{"formula": "BaZnAsH", "sg": "No. 156", "xc": "hybrid DFT (HSE06)", "calculated smallest direct gap [eV]": 2.005, "hole mass (harmonic mean over directions) [m_e]": 0.278}
{"formula": "ordered In₀.₂₅Al₀.₇₅P", "sg": "No. 25", "xc": "MGGAC", "calculated smallest direct gap [eV]": 2.234}
{"formula": "trigonal AgC₂N₃", "sg": "No. 152", "case": "[0001]–[112̄0] shear strain: +2.25%", "xc": "WC", "calculated smallest direct gap [eV]": 3.186}
{"formula": "B2PAs", "sg": "Pmc21", "xc": "MN12-SX", "calculated smallest direct gap [eV]": 1.681}
{"formula": "MgHg₄SSe₄", "sg": "No. 160", "xc": "hybrid DFT (HSE06)", "calculated smallest direct gap [eV]": 0.302, "hole mass (harmonic mean over directions) [m_e]": 0.093}
{"formula": "zinc blende HgTe", "case": "(110)-plane biaxial strain: +1%", "xc": "r²SCAN+D3(BJ)+SOC", "remark": "doubtful: the gap is so narrow that the bands may be crossed or inverted", "calculated smallest direct gap [eV]": 0.033, "lab value": "unstrained HgTe (F-43m): band gap = 0 eV (a semimetal, at an unstated temperature)"}
{"formula": "GaBP₂", "sg": "No. 115", "case": "uniaxially strained by +1.6% along [100]", "xc": "hybrid DFT (HSE06)", "calculated smallest direct gap [eV]": 1.345}
{"formula": "Ga₂SiSe", "sg": "No. 122", "case": "(100)-plane biaxial strain: +1%", "xc": "DFT-PBEsol", "calculated smallest direct gap [eV]": 0.864}